Computed values

Formula	Space group	System	Method	Remark	Result	expt.
Ni3Sn	Pmmn	(100) surface, 8.4 Å film	PBEsol	doubtful	electronic density of states near the Fermi level (within about 0.2 eV) 0.973 states/eV per atom	-
2H-CuGaO2	P63/mmc	Mn substituting for Cu, 1 in 8	PBE	-	net spin magnetic moment per cell 4.062 μ_B	-
ordered In₀.₅Ga₁.₅O₃	#146	-	PBEsol+D3(BJ)	-	excess enthalpy over a mechanical mixture of R3̄c In₂O₃ and R3̄c Ga₂O₃ 19.68 meV atom⁻¹	-
Ta₂NbCN₂(010) surface	#38	t_film = 9.2 Å	r2SCAN	-	electronic density of states near the Fermi level (within about 0.2 eV) 0.426 states/eV per atom	-
Bi₂Sb₄Te₉	#12	atomically thin sheet, number of layers: 1	PBE+D3(BJ)	-	ionization potential (IP) 4.97 eV	-
ZrGeTe(100) surface	#129	t_film = 7.7 Å	r2SCAN	-	surface energy σ 1.20 J/m2	-
NaLiTaNbO₆	#5	-	SevenNet-l3i5 (machine-learned potential)	-	formation energy from the elements -2.53 eV/atom	-
GeBi₂Te₄	#160	-	LDA	without LO-TO splitting	top zone-centre optical mode 171 1/cm	GeBi2Te4 (R-3m): highest zone-centre phonon = 159.8 cm⁻¹ (single crystal, 4 K, Raman scattering)